Simulation summary

| formula | space group | case | functional | remark | result | observed |
|---|---|---|---|---|---|---|
| AlGaSb2 | P-4m2 | - | PBEsol | - | volume 29.0 Å³ per atom | - |
| Ga3AsP2 | Cmc2_1 | - | HSE06+D3(BJ) | - | calculated band gap 1.98 eV | - |
| LiAsSe2(110) surface | C2/m | 10.9-Å-thick slab | PBEsol | - | surface energy 0.17 J/m² | - |
| Mn2RuPtP2 | Pmn2_1 | point defect Co_Mn (3-fold site), x_Co = 25% | WC | - | density of states within about 0.4 eV of the Fermi level 0.515 states/eV per atom; spin polarisation near the Fermi level -22.58 %; net spin moment of the cell 9.979 μB; largest spin moment on one atom 3.051 μB | - |
| InGaO3(0001) surface | R-3 | 18.8-Å-thick slab | PBE0@PBE | - | calculated smallest direct gap 4.027 eV | bulk InGaO3 (β-Ga2O3 type, C2/m): band gap = 3.3 eV (approximate) |
| MgZr | R-3m | (11-20) surface, 10.6 Å film | r2SCAN+rVV10 | doubtful: it includes the strain energy of another functional's geometry | surface energy 1.56 J/m² | - |
| InGa5P3As3 | Cm | - | PET-OMAD-S (machine-learned potential) | - | volume 22.2 Å³ per atom | - |
| zinc-blende Sn0.5Ge0.5 | - | point defect Li_i^0, supercell size: 32 atoms | r2SCAN | - | density of states within about 0.4 eV of the Fermi level 0.122 states/eV per atom | - |
| HfZrTiN3(010) surface | Imm2 | 6.7-Å-thick slab | PET-MAD-S 1.6 (machine-learned potential) | - | surface energy 1.42 J/m² | - |
| zircon-type BTaO4(110) surface | - | 8.8-Å-thick slab | SevenNet-0 (machine-learned potential) | - | surface energy 1.35 J/m² | - |
| L12 PdAu3 | Pm-3m | (111) surface, 4.7 Å film | vdW-DF2 | - | work function 5.65 eV | - |
| LaYAl4 | I-4m2 | - | PBE | - | density 4.322 g/cm³; mean distance to the nearest neighbour 2.996 Å; mean distance from Y to its 16 nearest neighbours 3.362 Å; mean distance from La to its 16 nearest neighbours 3.362 Å | - |
| LaScAl2O6 | Imm2 | - | LDA | - | calculated band gap 3.67 eV | - |
| Ca2N | R-3m | C substituting for N, 14.3% C | optB88-vdW | - | density of states within about 0.4 eV of the Fermi level 0.376 states/eV per atom | - |
| K2PdC2 | P-3m1 | point defect H_i^0, 30-atom simulation cell, with respect to the elemental phases | PBEsol | doubtful: it includes the strain energy of another functional's geometry | formation energy 0.57 eV | - |
| ordered GeS0.25Se0.5Te0.25 | R3m | point defect Te_i^0, 32-atom simulation cell, with respect to the elemental phases | PBE | - | formation energy 1.88 eV | - |
| CuPt-ordered Ga0.5Al0.5As(11-20) surface | R3m | 4.1-Å-thick slab | r2SCAN | - | ionization potential 5.72 eV | - |
| HfZrP2Cl2 | Pm | sheet, 2 layers | LDA | - | calculated smallest direct gap 1.232 eV | - |
| Li2Mg3As2S | P4/mmm | - | RPBE | - | density of states within about 0.4 eV of the Fermi level 0.180 states/eV per atom | - |
| zinc-blende indium(III) arsenide | - | point defect Cu_i^0, 32-atom cell, In-rich growth conditions | PBEsol | - | formation energy 1.50 eV | - |
| Sc2YAl2N5 | R-3m | point defect C_N (next to 3 Al and 3 Sc), x_C = 20% | PBEsol | - | lattice constant a 3.136 Å; lattice constant c 38.49 Å; mean distance from the doped site to its 6 nearest neighbours 2.243 Å; change in volume per atom 2.677 % | - |
| LaCuAl3 | I4mm | - | PET-MAD-S 1.6 (machine-learned potential) | - | volume 19.5 Å³ per atom | - |
| BaAl2Si2 | Pnma | (010) surface, 8.5 Å film | PBE | - | electron affinity 3.23 eV | - |
| ScRu2 | P6_3/mmc | - | PBE | - | density of states within about 0.4 eV of the Fermi level 1.036 states/eV per atom | - |
| niobium mononitride | - | (11-20)-oriented slab, ≈9-Å-thick layer | PBE | - | work function 4.06 eV | - |
| thortveitite (Sc2Si2O7) | C2/m | - | SevenNet-0+D3(BJ) (machine-learned potential) | - | volume 11.6 Å³ per atom | volume = 11.47 Å³/atom (diffraction) |
| gallium monosulfide | R-3m | 2D slab, 1-layer | r2SCAN+D3(BJ) | - | ionization potential 6.53 eV | GaS (P63/mmc): ionisation energy = 6.5 eV |
| AlB2-type niobium diboride | - | point defect Zr_Nb, 1 in every 8 substituted | PBEsol | - | density of states within about 0.4 eV of the Fermi level 0.316 states/eV per atom | - |
| Al5PAs4 | R3m | S substituting for P, 1 in 4 | WC | doubtful | net spin moment of the cell 0.246 μB; largest spin moment on one atom 0.030 μB | - |
| LaAuAl3 | I4mm | - | vdW-DF-cx | doubtful: it includes the strain energy of another functional's geometry | formation energy -0.65 eV per atom | - |
| Mg2Sn | - | (111) film, about 12 Å thick, with Ca for the outermost Mg | PBE | - | ionization potential 1.96 eV | - |
| ordered In0.75Ga0.25Se | Pm | 2D slab, 1-layer | optB88-vdW | - | cleavage energy 0.28 J/m² | - |